Calculated properties

Compound, Space group, Case, Method, Remark, Result, experiment
Ti2Ir, I4/mmm, -, r2SCAN, -, wavenumber of the lowest-lying optical phonon at the Brillouin zone centre (negative if imaginary) 174.8 1/cm; phonon contribution to the basal-plane electrical resistivity at 300 K 7.790 μΩ-cm; phonon-limited electrical resistivity ρ_c at 300 K 16.41 μΩ-cm; electron-phonon coupling parameter 0.155; electronic MFP λ_e (T = 300 K) 16.58 nm, -
Ga4P3Sb, Amm2, -, PBEsol, -, mean atomic volume 22.1 Å^3/atom, -
CaRhZn2, R3m, -, PBEsol, -, elastic Debye temperature θ_D 253.1 K, -
ordered ZnSe0.125Te0.875, P-42m, -, PBEsol+D3(BJ), doubtful: it includes the strain energy of another functional's geometry, formation energy -0.34 eV/atom, -
Nb2MoRu9, P-3m1, -, HSE06, -, wavenumber of the lowest-lying optical phonon at the Brillouin zone centre (negative if imaginary) 102.3 1/cm, -
K2InTlI6, R3, -, PET-OMat-S (machine-learned potential), -, mean atomic volume 47.4 Å^3/atom, -
Ta2WMoP4, Pmm2, -, LDA, doubtful: it includes the strain energy of another functional's geometry, formation energy -0.82 eV/atom, -
Zr2ZnAl, I4/mmm, -, AM05, -, mean atomic volume 18.2 Å^3/atom, -
CaPbSeO6, P312, -, G0W0+BSE, -, binding energy E_b of the lowest-energy direct exciton 0.575 eV; n(589 nm) with excitonic effects 2.161, -
B7P2As3Sb2, R3m, -, r2SCAN, -, formation energy 0.01 eV/atom, -
TaTi3Si2Ge2, Pm, -, PBEsol, -, bulk modulus B 158 GPa, -
CsTe, Pbam, -, PBEsol, -, mean atomic volume 42.7 Å^3/atom, -
Zn9Li, P4/mmm, -, r2SCAN, -, wavenumber of the lowest-lying optical phonon at the Brillouin zone centre (negative if imaginary) 25.64 1/cm, -
W3SiGe5, C2, "+1.8% shear, axes [001] and [010]", PBEsol, -, E_strain 1.538 meV/atom; shear component of the stress tensor 1.871 GPa, -
La2TeS, R-3m, -, r2SCAN, doubtful, ρ(300 K) 52.8 μΩ-cm, -
SrMgTiPt2, I-4m2, -, PBEsol, -, formation energy -0.70 eV/atom, -
Au3PS4, P-43m, -, MS2, -, calculated band gap 0.00 eV, -
HgZn4Te3S2, P1, -, PET-OMAD-S (machine-learned potential), -, formation energy -0.46 eV/atom, -
TiMo3, Immm, -, r2SCAN, -, density of states within about 0.2 eV of the Fermi energy 0.622 states/eV per atom; average v_F 5.152 10⁵ m/s, -
Li2CdSnBr6, R3, -, PBEsol, -, ε_s 15.3, -
cobalt monosilicide, Pnma, "+2.4% (001) biaxial strain, out-of-plane dimension fixed", HSE06, without LO-TO splitting, highest optical phonon frequency at Γ 396 1/cm, "unstrained CoSi (B20 cubic, P213): highest zone-centre phonon 423.4 cm⁻¹ (single crystal, 40 K, inelastic neutron scattering)"
Ga6SbAs5, Cm, -, r2SCAN, without LO-TO splitting, highest optical phonon frequency at Γ 271 1/cm, -
Nb2MoAlC2, P63mc, -, PBEsol, -, density of states within about 0.4 eV of the Fermi energy 0.401 states/eV per atom; Hill-averaged shear modulus G_H 143.3 GPa; Young's modulus E in the Hill approximation 354.8 GPa; elastic stiffness coefficient c11 417.5 GPa; elastic stiffness coefficient c12 145.5 GPa; elastic stiffness coefficient c13 134.6 GPa, -
PoAlGaO4, I-4m2, -, r2SCAN+D4, -, hole conductivity effective mass (directional harmonic mean) 1.321 m_e, -